Crystal	Space group	Case	Method	Remark	Result	expt.
In2AlP3	I-4m2	-	HSE06	-	calculated smallest direct band-gap energy Eg,dir 2.10 eV	-
Mg3BO5H2F	Pm	-	HSE06	-	calculated smallest direct band-gap energy Eg,dir 5.87 eV	-
SeS7	P-1	-	HSE06	-	calculated smallest direct band-gap energy Eg,dir 2.90 eV	-
H6SiC3ONF5	Pnma	-	HSE06	-	calculated smallest direct band-gap energy Eg,dir 7.75 eV	-
Al2MgSiN4	I-42m	-	HSE06	-	calculated smallest direct band-gap energy Eg,dir 4.69 eV	-
Ba3Ge4P6	P21/m	-	r²SCAN	-	calculated smallest direct band-gap energy Eg,dir 0.75 eV	-
Sn2OF5	C2/m	-	r²SCAN	-	calculated smallest direct band-gap energy Eg,dir 3.13 eV	-
ZnTe	P6422	-	HSE06	-	calculated smallest direct band-gap energy Eg,dir 1.43 eV; calculated Eg^SOC 1.27 eV	ZnTe (F-43m): band gap = 2.39 eV (2 K), band gap = 2.26 eV (298 K)
N2H6AsF5	Pnn2	-	HSE06	-	calculated smallest direct band-gap energy Eg,dir 7.26 eV	-
AlYO3	Pnma	-	HSE06	-	calculated smallest direct band-gap energy Eg,dir 7.36 eV	-
(ClOF2)(PF6)	Pna21	-	HSE06	-	calculated smallest direct band-gap energy Eg,dir 5.54 eV	-
TlLi3Cl6	R3	-	HSE06	-	calculated smallest direct band-gap energy Eg,dir 3.58 eV; calculated Eg^SOC 3.50 eV	-
AlNaK2As2	Ibam	-	HSE06	-	calculated smallest direct band-gap energy Eg,dir 2.08 eV	-
Cu2SrSe2	P-3m1	-	HSE06	-	calculated smallest direct band-gap energy Eg,dir 1.67 eV	-
La2CaTe4	I-42d	-	HSE06	-	calculated smallest direct band-gap energy Eg,dir 1.86 eV; theoretical density 6.11 g/cm3; formation energy with respect to competing phases 23 meV per atom	-
Ga4Y2Ba6O15	P2/c	-	HSE06	-	calculated smallest direct band-gap energy Eg,dir 5.33 eV	-
tetragonal CrKF3	-	-	r2SCAN+U	-	calculated smallest direct band-gap energy Eg,dir 1.98 eV	-
half-Heusler YPdBi	F-43m	no spin	r²SCAN	-	calculated smallest direct band-gap energy Eg,dir 0.18 eV	YPdBi (F-43m): band gap = 0.1 eV (4.6 K, scanning tunnelling spectroscopy)
Ag3RbTe2	C2/m	-	HSE06	-	calculated smallest direct band-gap energy Eg,dir 1.01 eV	-
Ba4P2O	I4/mmm	-	HSE06	-	calculated smallest direct band-gap energy Eg,dir 1.28 eV; calculated Eg^SOC 1.25 eV	-
NaGe3P3	Pmc21	-	HSE06	-	calculated smallest direct band-gap energy Eg,dir 2.07 eV; calculated Eg^SOC 1.80 eV	band gap = 2.06 eV (powder, diffuse reflectance)
PdSeS	P212121	-	HSE06	-	calculated smallest direct band-gap energy Eg,dir 1.30 eV	PdSeS (alloy, Pbca): band gap = 0.65 eV
ZnBa2TeO6	Fm-3m	-	HSE06	-	calculated smallest direct band-gap energy Eg,dir 2.62 eV; calculated Eg^SOC 2.62 eV	ZnBa2TeO6 (12-layer polytype, R-3m): band gap = 3.52 eV (powder, UV-visible absorption)
AlSiTe	R-3m	-	HSE06	-	calculated smallest direct band-gap energy Eg,dir 1.98 eV	-
ZrMgO3	R-3	-	HSE06	-	calculated smallest direct band-gap energy Eg,dir 6.25 eV	-
lithium niobate-type TiMgO3	-	-	HSE06	-	calculated smallest direct band-gap energy Eg,dir 5.31 eV	TiMgO3 (geikielite, R-3): band gap = 3.7 eV
SnIn2Te	I-42d	-	HSE06	-	calculated smallest direct band-gap energy Eg,dir 0.23 eV; theoretical density 5.41 g/cm3; formation energy with respect to competing phases 16 meV per atom	-
Mg2C3	C2/m	-	HSE06	-	calculated smallest direct band-gap energy Eg,dir 3.10 eV	-
LiNiPO4	Cmcm	-	r2SCAN+U	-	calculated smallest direct band-gap energy Eg,dir 4.02 eV	LiNiPO4 (Pnma): optical gap = 5.1 eV (powder, main absorption edge in diffuse reflectance)
Sr5B3O9I	C2221	-	PBE0	-	calculated smallest direct band-gap energy Eg,dir 6.46 eV; theoretical density 4.412 g/cm3; formation energy with respect to competing phases 37 meV per atom	-
MgSrF4	C2/c	-	HSE06	-	calculated smallest direct band-gap energy Eg,dir 8.88 eV	-
Zr3Nd2O8Cl2	Pbcn	-	HSE06	4f levels left out	calculated smallest direct band-gap energy Eg,dir 5.83 eV	-